Calculated properties

formula & space group & functional & result & measured \\
\hline
Mg2Pb & Fm-3m & DFT (r2SCAN) & isotropic shear modulus 33.3 GPa; isotropic Young's modulus 79.4 GPa; aggregate Poisson's ratio 0.192; elastic stiffness constant C$_{11}$ 81.1 GPa; elastic stiffness constant C$_{12}$ 23.9 GPa; elastic stiffness constant C$_{13}$ 23.9 GPa & shear modulus = 28.4 GPa (Voigt average from measured stiffnesses), Young's modulus = 68.2 GPa, Poisson's ratio = 0.21, C11 = 71.7 GPa, C12 = 22.1 GPa \\
HgIn2Te4 & I-42m & revTPSS & isotropic shear modulus 13.2 GPa; isotropic Young's modulus 33.7 GPa; aggregate Poisson's ratio 0.271; elastic stiffness constant C$_{11}$ 36.5 GPa; elastic stiffness constant C$_{12}$ 23.5 GPa; elastic stiffness constant C$_{13}$ 17.2 GPa & C11 = 43.1 GPa (defect stannite, single crystal, 77 K or room temperature, ultrasonic pulse superposition), C12 = 25.4 GPa (defect stannite, single crystal, 77 K, ultrasonic), C13 = 21.8 GPa (defect stannite, single crystal, 77 K, ultrasonic) \\
mullite-type Bi$_2$Ga$_4$O$_9$ & - & revTPSS & isotropic shear modulus 50.0 GPa; isotropic Young's modulus 127 GPa; aggregate Poisson's ratio 0.268; elastic stiffness constant C$_{11}$ 120 GPa; elastic stiffness constant C$_{12}$ 67.6 GPa; elastic stiffness constant C$_{13}$ 54.5 GPa & - \\
cubic BaZrO$_3$ & - & revPBE+D3 & isotropic shear modulus 95.0 GPa; isotropic Young's modulus 236 GPa; aggregate Poisson's ratio 0.241; elastic stiffness constant C$_{11}$ 302 GPa; elastic stiffness constant C$_{12}$ 76.6 GPa; elastic stiffness constant C$_{13}$ 76.6 GPa & shear modulus = 103 GPa (cubic perovskite), Young's modulus = 243 GPa, Poisson's ratio = 0.237 (polycrystal, 96% dense, 298 K) \\
Pd & - & RPBE & isotropic shear modulus 42.3 GPa; isotropic Young's modulus 116 GPa; aggregate Poisson's ratio 0.368; elastic stiffness constant C$_{11}$ 175 GPa; elastic stiffness constant C$_{12}$ 132 GPa; elastic stiffness constant C$_{13}$ 132 GPa & shear modulus = 43 GPa (polycrystal, coarse-grained, fully dense), Young's modulus = 115 GPa, Poisson's ratio = 0.393 (polycrystal, 291 K, cast), C11 = 227.1 GPa (fcc, 298 K), C12 = 175.2 GPa (280 K) \\
spinel FeV$_2$O$_4$ & - & r2SCAN0 & isotropic shear modulus 63.7 GPa; isotropic Young's modulus 172 GPa; aggregate Poisson's ratio 0.351 & - \\
α-NiS & P6$_3$/mmc & r2SCAN+D4 & isotropic shear modulus 52.7 GPa; isotropic Young's modulus 138 GPa; aggregate Poisson's ratio 0.306; elastic stiffness constant C$_{11}$ 199 GPa; elastic stiffness constant C$_{12}$ 82.9 GPa; elastic stiffness constant C$_{13}$ 77.8 GPa & - \\
alpha-B$_6$O & - & BLYP & isotropic shear modulus 210 GPa; isotropic Young's modulus 477 GPa; aggregate Poisson's ratio 0.137; elastic stiffness constant C$_{11}$ 578 GPa; elastic stiffness constant C$_{12}$ 110 GPa; elastic stiffness constant C$_{13}$ 43.8 GPa & shear modulus = 207 GPa (polycrystal, 99% dense, pulse-echo ultrasound), Young's modulus = 470 GPa (ceramic, 298 K, with <1% boron, extrapolated to zero porosity) \\